Calculated properties

crystal, symmetry, system, method, remark, result, experimental value
calcium gallium oxide Ca₂Ga₂O₅, No. 46, -, G0W0 from r²SCAN (with r²SCAN's spin-orbit coupling added), -, calculated least direct gap by G0W0 with spin-orbit coupling 4.84 eV; calculated excess of the least direct gap over the band gap by G0W0 with spin-orbit coupling 0.00 eV, -
MgZnTeSe, R3m, -, HSE06 hybrid DFT, -, calculated least direct gap 2.45 eV; density 4.41 g/cm³; energy above competing phases 26 meV/atom, -
hexagonal copper(II) sulfide(0001) surface, -, -, RPBE, "on the Cu side of (0001), next to Cu and S, at a higher saddle than the lowest, with the bond at 1.38 Å", transition-state energy for splitting O2 in RPBE 0.859 eV, -
intermetallic EuAuHg₂(041) surface, No. 63, -, r2SCAN meta-GGA, -, work function 3.4 eV, -
intermetallic LiBi, No. 123, -, r²SCAN+rVV10, -, formation energy -0.4 eV per atom, -
Ga2SiS, P-4m2, -, r2SCAN meta-GGA, -, formation energy -0.3 eV per atom, -
nickel titanium fluoride NiTiF₆, No. 148, -, HSE06 hybrid DFT, -, calculated band gap 5.0 eV, -
zirconium tantalum oxide ZrTaO₄, No. 14, -, HSE06 hybrid DFT, -, formation energy -3.1 eV per atom, -
zabuyelite (lithium carbonate), No. 15, (001) surface, r2SCAN meta-GGA, -, surface energy 0.3 J/m², -
manganese aluminum germanide, No. 44, -, r2SCAN meta-GGA, -, formation energy -0.1 eV per atom, -
α-Sn, Fd-3m, no spin, r²SCAN+rVV10, -, bulk modulus 45 GPa, "Sn (diamond cubic (alpha), Fd-3m): bulk modulus 43 GPa"
Ag₁₆Cd₇SnSi₈S₃₂(010) surface, No. 8, -, r2SCAN meta-GGA, perhaps lowered by a distortion, surface energy 0.4 J/m², -